Calculated properties

LiO$_{4}$Cl (Cmcm) by MACE-MPA-0 (machine-learned potential) => lowest optical phonon at the zone centre (negative if imaginary) -42.63 cm⁻¹
Ga$_{3}$Fe$_{2}$Ho (Cmcm) by PBE => formation energy -0.33 eV/atom
Pb$_{4}$MgS$_{3}$Se$_{2}$ (Cm), [001], [010] shear strain component = +1.5% by PBEsol => calculated band gap 0.58 eV
RuOCl$_{2}$, free-standing 2D crystal by PBE => density of states within about 0.2 eV of the Fermi level 0.256 states/eV per atom
W3MoS8 (P-6m2), -4.5% biaxial strain in the (0001) plane by LDA => calculated band gap 0.88 eV [measured: Mo0.25W0.75S2 (alloy, P63/mmc): optical gap = 1.9 eV (1 layer, reflectance contrast at room temperature)]
Ca2FeMoO6 (P21/c) by PBEsol (remark: doubtful) => shortest distance from O to its first shell of neighbours 1.912 Å, longest distance from O to its first shell of neighbours 1.938 Å
CdK$_{2}$Se$_{2}$O$_{6}$ (R$\bar{3}$m) by r2SCAN => calculated smallest direct gap 4.658 eV
monoclinic Re3S6Se2Sn (Pm) by optB88-vdW => calculated band gap 0.00 eV
AuSi$_{2}$N$_{3}$ (Cmc2$_{1}$) by HSE06@PBE => calculated band gap 2.84 eV
NbTaNa$_{2}$O$_{6}$ (R$\bar{3}$) by LDA => volume 11.5 Å³/atom
Sn$_{2}$NiAg$_{5}$ (Pm) by PBEsol => volume 17.2 Å³/atom
TlAlNP (R3m), at 3 GPa by PBEsol => volume 16.5 Å³/atom
IrFeVGe (F$\bar{4}$3m), at the lattice parameters of VFeCoGe by PBE => mean distance to the nearest neighbour 2.487 Å, mean distance from the Ir site to its 8 nearest neighbours 2.487 Å
AlCuCo$_{2}$ (P4/mmm) by PBE => volume 11.5 Å³/atom
SnS2 (I-42d) by PBE+D3(BJ) => formation energy -0.42 eV/atom [measured: SnS2 (P-3m1): formation enthalpy = -40 kcal/mol (298 K)]
Ga$_{4}$IrPd$_{3}$La$_{2}$ (P4mm) by PET-MAD-S 1.6 (machine-learned potential) => shear modulus (Hill average) 16.06 GPa, Young's modulus (Hill average) 45.81 GPa, elastic constant C11 137.2 GPa, elastic constant C12 64.10 GPa, elastic constant C13 99.39 GPa, elastic constant C33 145.2 GPa